DFT results

Calculations on Co5NiCu2 in P2/m with PBEsol yield a volume per atom of 11 Å3/atom.
Calculations on YInAlN3 in P3m1 with SevenNet-0+D3(BJ) (machine-learned potential) yield a volume per atom of 12 Å3/atom.
Calculations on Ta2W2CN3 in Imm2, no. 44 with r²SCAN yield a volume per atom of 11 Å3/atom.
With PET-OMAD-S (machine-learned potential), we obtain for CuPt-ordered InAs0.5Sb0.5 in R3m, no. 160 a volume per atom of 31 Å3/atom.
Calculations on NbCoPtSi2 in I-4m2, no. 119 with PBEsol yield a volume per atom of 14 Å3/atom.
Calculations on In4Ga2As3P3 in P1 with MACE-MPA-0 (machine-learned potential) yield a volume per atom of 26 Å3/atom.
With PET-MAD-S 1.6 (machine-learned potential), we obtain for VW2Ge2Si4 in Fmmm, no. 69 a volume per atom of 14 Å3/atom.
With SevenNet-l3i5 (machine-learned potential), we obtain for 4H-barium manganese trioxide (remark: not the ground state) a volume per atom of 13 Å3/atom. In experiments on BaMnO3 (R-3m), the volume is 12.93 Å³/atom (diffraction).
Calculations on ScAgSn in P-62m with PBEsol yield a volume per atom of 21 Å3/atom. When it is measured, the volume is 20.94 Å³/atom (293 K, diffraction).
Calculations on Hf2NbZr3Zn6 in Cmm2, no. 35 with PBE yield a volume per atom of 18 Å3/atom.
With PET-OMat-S (machine-learned potential), we obtain for TiNiSi4 in R-3m, no. 166 a volume per atom of 15 Å3/atom.
Calculations on CoNiGeSi in P4mm, no. 99 with LDA yield a volume per atom of 12 Å3/atom.
With PBE, we obtain for Cd3Pr in Fm-3m (remark: not the ground state) a volume per atom of 25 Å3/atom.
Calculations on Ti2TaHfSi4 in Pmmm, no. 47 with PET-OMat-S (machine-learned potential) yield a volume per atom of 16 Å3/atom.
Calculations on FeSb2 (iron diantimonide) in Pnnm, no. 58 with PBE yield a volume per atom of 21 Å3/atom. When it is measured, the volume is 20.94 Å³/atom (diffraction).
Calculations on LiTi2O4 spinel with SevenNet-l3i5 (machine-learned potential) yield a volume per atom of 11 Å3/atom. As measured, LiTi2O4 (Fd-3m) has a volume of 10.55 Å³/atom (diffraction).